DFT results

The C_{N} defect (site 6 of 6) in BaWN₃ (P1, #1) (16.7% C) was studied in optB86b-vdW (remark: doubtful: the moment doesn't fit the electron count, so bands are partly filled on this k-mesh), where its net spin moment of the cell equals 0.862 μB and its largest spin moment on one atom equals 0.120 μB.
Within HSE06, a neutral Cd vacancy (site 4 of 4) in Cd4ZnSSe4 (R3m) (30-atom cell, from the pure elements) (remark: doubtful: it includes the strain energy of another functional's geometry) is found to have a defect formation energy of 4.69 eV.
Pd₃Pt₃Pb₁₄ (R3m, #160) was studied in r²SCAN, where its density of states within about 0.4 eV of the Fermi level equals 0.483 states/eV per atom.
ordered Sc₀.₆₂₅In₀.₃₇₅N (P2/m, #10) was studied in r²SCAN, where its lattice constant a equals 6.412 Å, its lattice constant b equals 3.237 Å and its lattice constant c equals 9.133 Å.
Within r2SCAN+rVV10, the S_{Br} defect (next to 1 Ca and 2 Pb) in a sheet of Ca₂PbBr₆ (1 in 18) is found to have an ionization potential of 6.86 eV.
Within r²SCAN, CdHg3S3Se (R3m) is found to have a computed gap between filled and empty levels of 0.000 eV.
Zn substituting for Li in LiLuC2O6 (R-3) (1 in 4) was studied in r²SCAN, where its lattice constant a equals 4.795 Å, its lattice constant c equals 15.57 Å, its mean distance from the doped site to its 6 nearest neighbours equals 2.116 Å and its change in volume per atom equals -0.386 %.
The Cr_{Al} defect in manganese aluminum boride MAB phase (Cmmm, #65) (1 in 5) was studied in PBEsol+DMFT, where its largest lasting moment of a d shell in the paramagnet equals 2.589 μB and its largest instantaneous moment of a d shell equals 3.062 μB.
Within r2SCAN+rVV10, the Vac_{Cd}× defect in ZrCd (P4/nmm, #129) (36-atom cell) is found to have a density of states within about 0.4 eV of the Fermi level of 0.691 states/eV per atom.
Within HSEsol, a (10-10)-oriented Ba₂SrS₃ surface (P-3m1, #164) (15.2 Å film) is found to have an electron affinity of 2.07 eV.
The Rh_{Ge}× defect (site 1 of 4) in RhPd₃Ge₄ (Pm, #6) (32-atom cell, from the pure elements) was studied in HSE06 (remark: doubtful: it includes the strain energy of another functional's geometry), where its defect formation energy equals 2.41 eV.
Within optB88-vdW, a neutral Sr vacancy in SrIrSi (P4/nmm) (24-atom cell, from the pure elements) is found to have a defect formation energy of 2.42 eV.
As measured, CaSi2O5 (P-1) has a formation enthalpy of -2483 kJ/mol (by high-temperature oxide melt calorimetry). triclinic CaSi₂O₅ was studied in HSE06, where its energy of formation equals -2.97 eV per atom.
The Hf_{Ti} defect (3-fold site) in Ti₈SiC₃ (R-3m, #166) (1 in 16) was studied in r²SCAN, where its substitution energy equals -0.36 eV.
The (100) surface of CaPdAgSi2 (I-4m2) (4.2 Å film) was studied in rMS-RPBEl, where its work function equals 3.45 eV.
Within r²SCAN, a (110)-oriented Pd₂CuAl₃ surface (P4/mmm, #123) (8.6 Å film) is found to have a density of states within about 0.2 eV of the Fermi level of 0.302 states/eV per atom.